Calculations on Cu2GeSeTe2 (Imm2) with DFT (r2SCAN) yield a calculated VBM–CBM gap of 0.00 eV.
Experiment gives MnFeNiGa (F-43m) a = 5.799 Å (powder X-ray diffraction). With DFT (PBEsol), we obtain for the Mn-Fe-Ni-Ga compound MnFeNiGa (F4̄3m) a cell parameter a of 5.666 Å, a density of 8.736 g cm⁻³, a mean nearest-neighbour distance of 2.453 Å and a smallest interatomic separation of 2.453 Å.
Calculations on a Te(Zn) (q = 0) center (next to 3 Se and 1 Te) in SeTeZn₂ (R3m) (simulation box of 28 atoms) with hybrid DFT (HSE06) yield an average nearest-neighbor outward relaxation at the defect site of 0.281 Å and a maximum displacement of a host atom from its unrelaxed position of 0.342 Å.
With DFT (PBEsol), we obtain for a (100)-oriented surface of tantalum niobium carbide (TaNb₂C₃) (P4/nmm) (6.3-Å-thick slab) a surface energy per unit area of 3.48 J m-2.